First-principles data

tetragonal Pt$_{5}$Cu$_{4}$ [I4/mmm] / EAM (force field) / volume per atom 13.1 Å³/atom
orthorhombic Li$_{2}$BeSi [Imm2] / SevenNet-l3i5 (machine-learned potential) / polycrystalline longitudinal sound velocity 7.253 km s⁻¹ / speed of sound (shear waves, polycrystal) 3.661 km s⁻¹ / Θ$_{D}$ (elastic) 535.6 K
orthorhombic RhCu$_{5}$ [Cmmm] / PET-MAD-S 1.6 (machine-learned potential) / volume per atom 11.9 Å³/atom
tetragonal CrMn$_{2}$Co [P4/mmm], (110) slab, 8.1-Å-thick slab / r2SCAN (remark: doubtful) / net magnetic moment μ 1.28 Bohr magnetons per atom
hexagonal Sc$_{2}$ZrO [P6$_{3}$/mmc], (10-10) slab, 5.4-Å-thick slab / HSE06 (remark: doubtful: it includes the strain energy of another functional's geometry) / γ$_{surf}$ 1.52 J/m^2
monoclinic ordered Sn$_{0.4}$Ge$_{0.6}$ [C2] / optPBE-vdW / mean density of states in a window of roughly ±0.4 eV centred on E$_{F}$ 0.061 states/eV per atom
trigonal Ba$_{2}$SnTe$_{3}$ [P-3m1], (11-20) slab, 9.5-Å-thick slab / HSE06 / EA 2.27 eV
NiAs-type aluminum monophosphide, Cr$_{Al}$ center, site fraction 1/18 / PBEsol / mean density of states in a window of roughly ±0.4 eV centred on E$_{F}$ 0.188 states/eV per atom / spin polarisation in the vicinity of the Fermi level 12.54 % / cell spin magnetic moment 2.856 Bohr magnetons / largest local magnetic moment (spin contribution) 2.530 Bohr magnetons
orthorhombic lithium cyanide (LiCN) [Pnma] / r2SCAN / volume per atom 17.6 Å³/atom; vs measured: volume = 17.69 Å³/atom (diffraction)
hexagonal Ca$_{2}$HfIr$_{3}$ [P6$_{3}$/mmc], (10-10) slab, 4.9-Å-thick slab / PBEsol / electron work function 2.99 eV
tetragonal TiCoAgAl [P4mm] / EAM (force field) (remark: doubtful: it relaxed to a cell whose proportions differ from the given one's by over 8%) / B$_{0}$ 108 GPa
monoclinic ordered Sn$_{0.25}$Ge$_{0.25}$Si$_{0.5}$O$_{2}$ [Pm] / PBEsol / volume per atom 9.3 Å³/atom
WSSe [Pnnm] / PET-OMat-S+D3(BJ) (machine-learned potential) / volume per atom 18.8 Å³/atom
cubic Mn$_{2}$Rh$_{6}$B [Fm-3m], (111) slab, 4.5-Å-thick slab / r2SCAN / net magnetic moment μ 1.15 Bohr magnetons per atom
Al8As3Sb5 [Pm] / HSE06 / calculated largest spacing between adjacent energy levels near the Fermi level 1.418 eV / calculated energy gap between occupied and unoccupied states 1.418 eV
Na2LiNb3Rh3In3 [Imm2] / TM (remark: doubtful) / electron effective mass 0.23 m_0